As measured, unstrained C (R-3m) has a volume of 8.74 Å³/atom (diffraction).
Task: estimate the r2SCAN+rVV10 result for rhombohedral graphite (C) (space group R-3m) (+0.5% uniaxial strain along [11-20]).
Answer: cell volume per atom 8.8 A^3/atom

Q: What does DFT (PBEsol) give for MgGeSe3 (space group Pnma)?
A: The formation enthalpy is -0.45 eV per atom.

Q: What does r2SCAN-L give for RbPbBr3 (space group R-3c) (remark: doubtful: it includes the strain energy of another functional's geometry)?
A: The formation enthalpy is -1.51 eV per atom.

Q: What does TPSS give for tetragonal ruthenium(IV) oxide (space group P4_2/mnm, no. 136) ([100], [001] shear strain component = +6.75%)?
A: The reflectivity at 589 nm is 41.09 %, the refractive index n (λ = 589 nm) is 0.659, the imaginary refractive index (589 nm) is 1.313, the refractive index n (λ = 193 nm) is 2.177 and the imaginary refractive index (193 nm) is 1.244.